First-principles data

1. trigonal Al4TeSeS2 (space group P3m1): PBE+D3(BJ) (remark: without LO-TO splitting) highest optical phonon frequency at Γ 468 1/cm
2. rocksalt titanium nitride (space group Fm-3m): PBEsol (remark: without LO-TO splitting) highest optical phonon frequency at Γ 541 1/cm
3. orthorhombic CdMgPCl (space group Pmm2): PBE (remark: without LO-TO splitting) highest optical phonon frequency at Γ 385 1/cm
4. sudovikovite (platinum diselenide): rev-vdW-DF2 (remark: without LO-TO splitting) highest optical phonon frequency at Γ 213 1/cm
5. cubic PbOSe (space group P213): PBEsol (remark: without LO-TO splitting) highest optical phonon frequency at Γ 408 1/cm
6. trigonal HfGe (space group P-3m1): PBE (remark: without LO-TO splitting) highest optical phonon frequency at Γ 238 1/cm
7. YF3 (space group P-3m1), at 12 GPa: PET-OMat-S+D3(BJ) (machine-learned potential) (remark: without LO-TO splitting) highest optical phonon frequency at Γ 517 1/cm [experiment: YF3 (Pnma) at ambient pressure: highest zone-centre phonon = 514 cm⁻¹ (295 K, polarized Raman)]
8. monoclinic Pb4NF4Cl (space group Cm): rVV10 (remark: without LO-TO splitting) highest optical phonon frequency at Γ 555 1/cm
9. Pb2NbSnO6 (space group Pmm2): MACE-MPA-0 (machine-learned potential) (remark: without LO-TO splitting) highest optical phonon frequency at Γ 797 1/cm
10. PtSSe, ultrathin sheet, biaxially strained in plane by +1.6%: SevenNet-0 (machine-learned potential) (remark: without LO-TO splitting) highest optical phonon frequency at Γ 261 1/cm
11. ZrPtSi (space group F-43m): PBEsol (remark: without LO-TO splitting) highest optical phonon frequency at Γ 266 1/cm
12. SiSH2 (space group P4/mmm): PET-OMAD-S (machine-learned potential) (remark: without LO-TO splitting) highest optical phonon frequency at Γ 1343 1/cm